- chalcopyrite cadmium tin phosphide [I-42d, tetragonal], point defect Sb_Sn, sublattice concentration 1/8: r2SCAN calculated maximum gap around the Fermi energy 0.522 eV, calculated E_gap (HOMO-LUMO) 0.000 eV; vs experiment: undoped CdSnP2 (chalcopyrite, I-42d): band gap 1.17 eV (direct, lowest interband transition A)
- trigonal Ba2SbI [P3m1, trigonal]: PBE calculated maximum gap around the Fermi energy 1.633 eV, calculated E_gap (HOMO-LUMO) 1.633 eV
- GeSi2O6 [C2]: PBEsol+D3(BJ) calculated maximum gap around the Fermi energy 4.480 eV, calculated E_gap (HOMO-LUMO) 4.480 eV
- rhombohedral Li8ZrO6 [R-3, rhombohedral], point defect N_O, 16.7% N substitution: PBEsol calculated maximum gap around the Fermi energy 3.379 eV, calculated E_gap (HOMO-LUMO) 0.253 eV
- tin disulfide, point defect Se_S in a sheet, sublattice concentration 1/24: HSE06+D3(BJ) calculated maximum gap around the Fermi energy 2.305 eV, calculated E_gap (HOMO-LUMO) 2.305 eV
- Zn3TeO6 [R3], neutral Te vacancy, 40-atom cell: r2SCAN+D3(BJ)-ATM calculated maximum gap around the Fermi energy 1.544 eV, calculated E_gap (HOMO-LUMO) 0.000 eV
- cotunnite-type calcium fluoride, point defect Bi_Ca, sublattice concentration 1/8: PBE calculated maximum gap around the Fermi energy 4.059 eV, calculated E_gap (HOMO-LUMO) 0.851 eV; vs experiment: undoped CaF2 (Fm-3m): band gap 12.0 eV (approximate value)
- trigonal ordered In0.5Ga0.5S0.75Se0.25 [P3m1, trigonal], point defect S_i^0, calculated in a cell of 32 atoms: HSE06@PBE calculated maximum gap around the Fermi energy 1.553 eV, calculated E_gap (HOMO-LUMO) 1.553 eV
- hexagonal GST-147 [P-3m1, trigonal], point defect Va_Sb^0 (site 2 of 2), calculated in a cell of 36 atoms: optB88-vdW calculated maximum gap around the Fermi energy 0.407 eV, calculated E_gap (HOMO-LUMO) 0.000 eV; vs experiment: GeSb4Te7 (amorphous): optical gap 0.5 eV (film, optical transmission)
- GeSi2N4 [Imma], neutral H interstitial, 28-atom cell: PBE+D3(BJ) calculated maximum gap around the Fermi energy 1.824 eV, calculated E_gap (HOMO-LUMO) 0.000 eV
- monoclinic HfO2 [P21/c], N substituting for O (4-fold site), 1 in 16: HSE06@PBE calculated maximum gap around the Fermi energy 3.401 eV, calculated E_gap (HOMO-LUMO) 1.911 eV, net magnetic moment of the simulation cell (spin only) 1 μB, maximum atom-resolved spin moment 0.231 μB; vs experiment: undoped HfO2 (P21/c): band gap 5.9 eV
- cubic Cs2AgBiF6 [Fm-3m, cubic]: PBEsol calculated maximum gap around the Fermi energy 2.508 eV, calculated E_gap (HOMO-LUMO) 2.508 eV
- rhombohedral ScInO3 [R32, rhombohedral]: AM05 calculated maximum gap around the Fermi energy 2.757 eV, calculated E_gap (HOMO-LUMO) 2.757 eV
- triclinic Ga2Al5As7 [P1, triclinic], point defect Va_As^0 (site 2 of 4), calculated in a cell of 28 atoms: revPBE calculated maximum gap around the Fermi energy 0.604 eV, calculated E_gap (HOMO-LUMO) 0.000 eV
- orthorhombic ordered Ga0.5Al0.5N [Pmc21, orthorhombic], point defect Va_Ga^0, calculated in a cell of 32 atoms: HSE06@PBE calculated maximum gap around the Fermi energy 2.180 eV, calculated E_gap (HOMO-LUMO) 0.737 eV, net magnetic moment of the simulation cell (spin only) 3 μB, maximum atom-resolved spin moment 0.226 μB
- tetragonal ordered ZnGe0.25Si0.75N2 [P-4, tetragonal]: PBE calculated maximum gap around the Fermi energy 2.924 eV, calculated E_gap (HOMO-LUMO) 2.924 eV
- PbF2 [R-3m], under -3% of biaxial strain in the (111) plane: MS2 calculated maximum gap around the Fermi energy 4.405 eV, calculated E_gap (HOMO-LUMO) 4.405 eV; vs experiment: unstrained PbF2 (cubic, Fm-3m): band gap 5.0 eV
- HfSiO4 [F-43m], Al substituting for Si, 1 in 4: PBE calculated maximum gap around the Fermi energy 5.513 eV, calculated E_gap (HOMO-LUMO) 0.000 eV; vs experiment: undoped HfSiO4 (amorphous): band gap 6.0 eV
- trigonal ordered Sn0.25Si0.75C [P3m1, trigonal], (0001) biaxial strain ε_∥ = -1.5%, ordered-cell indexing: mBJ calculated maximum gap around the Fermi energy 1.456 eV, calculated E_gap (HOMO-LUMO) 1.456 eV
- cubic dicalcium germanide: PBEsol calculated maximum gap around the Fermi energy 0.504 eV, calculated E_gap (HOMO-LUMO) 0.504 eV
- cubic perovskite potassium manganese fluoride, point defect Ni_Mn, sublattice concentration 1/8: r2SCAN (remark: doubtful) calculated maximum gap around the Fermi energy 1.866 eV
- cinnabar-type mercuric oxide, point defect H_i^0, calculated in a cell of 24 atoms: r2SCAN+D3(BJ) calculated maximum gap around the Fermi energy 0.896 eV, calculated E_gap (HOMO-LUMO) 0.000 eV; vs experiment: undoped HgO (Pnma): band gap 2.19 eV (photoconductivity)
- monoclinic ordered Ge0.5Si0.5O2 [P21, monoclinic], point defect Va_Ge^0, calculated in a cell of 24 atoms: PBE+D3 calculated maximum gap around the Fermi energy 2.467 eV, calculated E_gap (HOMO-LUMO) 1.145 eV
- SnWO5 [Pm], V substituting for W (site 1 of 2), 1 in 4: vdW-DF-cx (remark: doubtful: the moment doesn't fit the electron count, so bands are partly filled on this k-mesh) calculated maximum gap around the Fermi energy 1.405 eV, calculated E_gap (HOMO-LUMO) 0.000 eV